TiSn₃O₈(010) in Immm, terminated by 2 O over TiSn₃O₄ by DFT-r2SCAN -> occupied surface-state energy referenced to the valence band top 0.48 eV, surface LUMO depth below the bulk conduction band minimum 0.70 eV, mean of the two principal surface stresses (tension positive) 0.7 N/m
(GaₓY₁₋ₓ)₂O₃ (x = 0.625) in C2/m, disordered solid solution by DFT-HSE06 (remark: The cell didn't keep the structure that is given, since its atoms moved up to 1.2 Å from their sites, so its values are those of a distorted form) -> calculated energy band gap 4.05 eV; vs experiment: undoped Ga1.25Y0.75O3 (Ia-3d): optical gap = 5.93 eV (8 K, host exciton peak)